Calculated properties

GAM predicts that tetragonal barium iron tantalate (#123) (+1.6% isotropic strain within the (001) plane) (remark: not the ground state) has a density of states within about 0.2 eV of the Fermi level of 0.174 states/eV per atom, a spin polarisation near the Fermi level of -71.07 %, a largest spin moment on one atom of 3.887 μB, an energy relative to the unstrained cell of 5.025 meV/atom and a mean in-plane stress, positive in tension of 3.731 GPa.
AM05 predicts that orthorhombic Nb6MoCo (#47) has a computed band gap of 0.00 eV.
r2SCAN+D3(BJ) gives orthorhombic CClN (#59) (at 1.5 GPa) (remark: without LO-TO splitting) a highest zone-center phonon of 2272 cm⁻¹. When CClN (Pmmn) at ambient pressure is measured, the highest zone-centre phonon is 2210 cm⁻¹ (polycrystal, 78 K, Raman).
PBEsol gives Ta5Mn3 (P4/mmm) (+0.75% uniaxial strain along [001]) a volume of 15.0 Å³ per atom.
r2SCAN gives CoCu5Pd3 (Imm2) a density of states within about 0.2 eV of the Fermi level of 0.407 states/eV per atom, a spin polarisation near the Fermi level of -24.89 % and a largest spin moment on one atom of 2.132 μB.
HSE06+D3 predicts that HP1-SiS2 (P21/c) has a lattice constant a of 6.398 Å, a lattice constant b of 7.889 Å, a lattice constant c of 5.862 Å, a density of 2.131 g/cm³, a mean distance to the nearest neighbour of 2.123 Å and a β of the conventional cell of 103.7 °. Experiment gives SiS2 (orthorhombic, Ibam) a density of 2.02 g/cm³.
rMS-RPBEl gives monoclinic InFeGaF6 (#5) (remark: doubtful: it includes the strain energy of another functional's geometry) a formation energy of -2.05 eV per atom.
r2SCAN predicts that orthorhombic HfTi2VO8 (#21) (+1.6% isotropic strain within the (100) plane) has a magnetic moment of 0.08 μB per atom.
r2SCAN gives monoclinic Pt2NiAgCo8 (#10) a magnetic moment of 1.40 μB per atom.
OFR2 gives PtSi (P63/mmc) a volume of 15.7 Å³ per atom. Measurements on PtSi (Pnma) find a volume of 14.95 Å³/atom (diffraction).
TASK gives rhombohedral Ge3Si4C3 (#160) a density of states within about 0.2 eV of the Fermi level of 0.170 states/eV per atom.
HSE06 predicts that In8N2AsP3Sb2 (C2) has a computed smallest direct gap of 0.334 eV.